Computed values

When CsLi2TlI4 [P-4m2] is calculated with DFT (r2SCAN), the formation energy from the elements is -1.31 eV atom⁻¹.
When La6CdPb [#225] is calculated with DFT (r2SCAN), the atomic volume is 32.9 Å3/atom.
We ran r²SCAN+rVV10 on 1212-type TlSr2CaCu2O7 and found that its formation energy from the elements is -1.94 eV atom⁻¹.
We ran DFT (r2SCAN) on ScNiSn [F-43m] and found that its atomic volume is 19.2 Å3/atom. When ScNiSn (Pnma) is measured, the volume is 18.03 Å³/atom (diffraction).